First-principles data

Tl2CeNpO6 [Fm-3m, No. 225] / HSE06 hybrid DFT / calculated energy gap: 2.53 eV
LiNbO3-type ZnTiO3 [R3c] / GW (G0W0@r2SCAN) / calculated energy gap: 4.88 eV; vs expt.: ZnTiO3 (R-3): band gap 3.1 eV
Au5Zn5Al2 [R-3m, No. 166] / r2SCAN meta-GGA / calculated energy gap: 0.00 eV
Mn3ReO6 [P1, No. 1] / HSE06 hybrid DFT / calculated energy gap: 1.04 eV
Pd2AuBi [P4/mmm, No. 123] / HSE06 hybrid DFT / calculated energy gap: 0.00 eV
β-V2O5 / HSE06 hybrid DFT / calculated energy gap: 2.89 eV; vs expt.: V2O5 (Pmmn): optical gap 2.31 eV (powder, diffuse reflectance)
CaPaO2N [I4/mcm, No. 140] / HSE06 hybrid DFT / calculated energy gap: 3.38 eV
Au2O2(SO4) [Pc, No. 7] / r2SCAN meta-GGA / calculated energy gap: 1.32 eV
Ba2RuCuGa6 [R-3m, No. 166] / r2SCAN meta-GGA / calculated energy gap: 0.00 eV
LiPbGaF6 [P312, No. 149] / HSE06 hybrid DFT / calculated energy gap: 6.46 eV
ThBiSb [P4/nmm, No. 129] / r2SCAN+rVV10 / calculated energy gap: 0.00 eV
C20H11ClN2O2 [P-1, No. 2] / r2SCAN+rVV10 / calculated energy gap: 2.83 eV